Computed values

We ran LDA on FePtPdMn [I-4m2] (remark: not the ground state) and found that its net magnetization is 1.8 Bohr magnetons per atom.
We ran r2SCAN+rVV10 on CdNi2Br6 [P-31m] and found that its net magnetization is 0.4 Bohr magnetons per atom.
We ran PBEsol on Ru3Co3Ni [I4mm] ((001) biaxial strain, ε = -3%) and found that its net magnetization is 0.5 Bohr magnetons per atom.
When LaMnSbO6 [P312] (at 9 GPa) is calculated with HISS, the net magnetization is 0.3 Bohr magnetons per atom.
When Hf2VS6 [R-3] (under an applied pressure of 3 GPa) is calculated with r2SCAN+D3(BJ), the net magnetization is 0.1 Bohr magnetons per atom.
When Ni7Ge [Fm-3m] is calculated with rVV10, the net magnetization is 0.3 Bohr magnetons per atom.
We ran r2SCAN on Cr2GaN [R3m] (antiferromagnetic order between adjacent (11-20) planes) and found that its net magnetization is 0.0 Bohr magnetons per atom.
When Fe2PtB2 [P4/mbm] (constrained to the Fe2NiB2 lattice) is calculated with PBEsol+SOC, the net magnetization is 0.5 Bohr magnetons per atom.
We ran GAM on TlFeCl6 [R-3] (++− spin pattern) and found that its net magnetization is 0.2 Bohr magnetons per atom.
We ran PBEsol on Fe5B2Si [I4/mcm] (+0.8% uniaxial deformation along [100]) and found that its net magnetization is 1.0 Bohr magnetons per atom. Experiment gives Fe5B2Si (I4/mcm) a net moment of 1.13 μB/atom (at 5 K, from the magnetisation in 5 T, on a polycrystal).
When ReNiSn [F-43m] (constrained to the MnNiSn lattice) is calculated with MS-PBEl, the net magnetization is 0.8 Bohr magnetons per atom.
When Zr2MnS4 [Fd-3m] (spins ferromagnetic) is calculated with r2SCAN, the net magnetization is 0.6 Bohr magnetons per atom.
We ran LDA on FeRhPd2 [P4/mmm] (120° spin spiral) and found that its net magnetization is 0.0 Bohr magnetons per atom.
We ran rev-vdW-DF2 on HfVS3Te [P3m1] ((0001) biaxial strain, ε = -3%) and found that its net magnetization is 0.2 Bohr magnetons per atom.
When U2RuGa8 [P4/mmm] is calculated with HSE06 (remark: not the ground state; doubtful), the net magnetization is 0.5 Bohr magnetons per atom.
We ran PBEsol on Co6Li2CdSi3 [Cmmm] (constrained to the Co6Zn2CdSi3 lattice) and found that its net magnetization is 0.0 Bohr magnetons per atom.
We ran WC on URhAl [P-62m] and found that its net magnetization is 0.6 Bohr magnetons per atom. As measured, it has a net moment of 0.35 μB/atom (at 2 K, by magnetometry, on a single crystal).
When Mn2AlZn [P4/mmm] is calculated with PBEsol, the net magnetization is 1.2 Bohr magnetons per atom.
When CdGd3O [R-3m] (-2% uniaxial deformation along [0001]) is calculated with HISS, the net magnetization is 0.0 Bohr magnetons per atom.
We ran r2SCAN+rVV10 on Sr2FeNbO6 (strontium iron niobate) [I4/m] (remark: not the ground state) and found that its net magnetization is 0.5 Bohr magnetons per atom.
When Pb2Nd2ZnW2O12 [R-3] is calculated with HSE06, the net magnetization is 0.3 Bohr magnetons per atom.
We ran MS0 on 1T-vanadium ditelluride [P-3m1] ((0001) biaxial strain, ε = -3%) and found that its net magnetization is 0.5 Bohr magnetons per atom.
We ran PBEsol on CaCoNiSi2 [I-4m2] (constrained to the CaCoNiGe2 lattice) and found that its net magnetization is 0.1 Bohr magnetons per atom.
We ran LDA (VWN) on ScMn2 [Fd-3m] (remark: doubtful) and found that its net magnetization is 0.0 Bohr magnetons per atom.
We ran PBEsol+D3(BJ)-ATM on UAuGa [P63/mmc] and found that its net magnetization is 0.9 Bohr magnetons per atom.
We ran HSE06 on DyAgCu4 [F-43m] ((111) biaxial strain, ε = -1%) (remark: doubtful: the cells may be in different spin or electronic states, so their differences needn't come from the stated change) and found that its net magnetization is 0.8 Bohr magnetons per atom. In experiments on unstrained DyAgCu4 (AuBe5 type, F-43m), the saturation moment per atom is 1.47 μB (polycrystal, 4.2 K, extrapolated to infinite field, Faraday magnetization).
When FeNi3S4 [P-43m] ((001) biaxial strain, ε = +1%) is calculated with PBEsol, the net magnetization is 0.1 Bohr magnetons per atom.
When BaCr2O5 [Pmmn] (+1.5% uniaxial deformation along [001]) is calculated with LDA, the net magnetization is 0.0 Bohr magnetons per atom.
We ran PBEsol on Fe3Co4Pd [Pm] ((001) biaxial strain, ε = -0.75%) and found that its net magnetization is 1.9 Bohr magnetons per atom.
When Fe2PtPd3Ir2 [Pmmm] is calculated with vdW-DF-C09, the net magnetization is 1.0 Bohr magnetons per atom.
We ran SOGGA on Hf5Mn4Cu [P4/mmm] (-1.2% uniaxial deformation along [110]) and found that its net magnetization is 0.2 Bohr magnetons per atom.
When Pu4SeS3 [Pm-3m] (+2.4% biaxial strain in the (001) plane) is calculated with HSEsol, the net magnetization is 2.9 Bohr magnetons per atom.